Compound	Space group	Theory	Shear modulus μ [GPa]	Modulus of elasticity in tension [GPa]	experimental value
N3TaTi2	C2/m	r²SCAN	181	454	-
As4Ta5	I4/m	r²SCAN	79.7	200	-
AgO6VW	P-1	r²SCAN	32	84	-
As2Ga3Na3O14Te	P321	PBEsol	30	77	-
CoFe3Sc2	P4_332	r²SCAN	74	186	-
magnesium aluminate	Pnma	r²SCAN	94	235	MgAl2O4 (Fd-3m): shear modulus 108 GPa; MgAl2O4 (spinel, Fd-3m): Young's modulus 238 GPa (ceramic, 298 K)
Al4BaCu9	I4/mcm	r²SCAN	40	105	-
AuNb6Pd	Pm-3	r²SCAN	71	190	-
HfO3Tl2	P2_1/m	r²SCAN	11	30	-
YHf2Re6	I41/amd	r²SCAN	50	140	-
thulium aluminum garnet	Pm	r²SCAN	103	262	-
O7Sb2Si2	P-1	r²SCAN	36	79	-
AlCuN4Si2	I-4	r²SCAN	135	339	-
LaN3Sr	Cmcm	r²SCAN	42	106	-
monoclinic HfO2	P21/c	r²SCAN+rVV10	105	266	shear modulus 109.2 GPa (powder, sonic resonance at room temperature), Young's modulus 240 GPa (monoclinic, 298 K)
AuCsIn4RbTl2	P4/nmm	r²SCAN+rVV10	11	28	-
Cu2P3Ti2	R-3m	r²SCAN	74	188	-
zirconium(IV) nitride	R3m	PBEsol	67	182	Zr3N4 (Pnma): Young's modulus 171.5 GPa (film, mean of five paired hardness and modulus readings)
KLiBa2B12Se2	Imm2	r²SCAN	62	143	-
Cd2F6Hg	P-3m1	r²SCAN+rVV10	30	83	-
Ho3S6Sc	Ia-3	r²SCAN	31	82	-
Br5Cs2Tl	Pnma	r²SCAN+rVV10	6	16	-
gallium germanium telluride	R-3m	r²SCAN+rVV10	23	56	-
Al3RhO6	R3	r²SCAN	138	349	-
AlInMgTe4	I-4	r²SCAN+rVV10	16	41	-
Ag14Cd6GdInSe14Sn6Te14	C2	r²SCAN+rVV10	12	33	-
Ag2O4SiZn	Pc	r²SCAN	18	51	-
GePSe	Pnna	r²SCAN+rVV10	18	43	-
AlClSe2TeTi	P-3m1	r²SCAN+D4	13	33	-
CuMg3S5Y	Pnnm	r²SCAN	33	86	-
GaHg2Ta	P4/mmm	r²SCAN	42	113	-
Nb3WIr2Pt6	Pmm2	PBEsol	135	351	-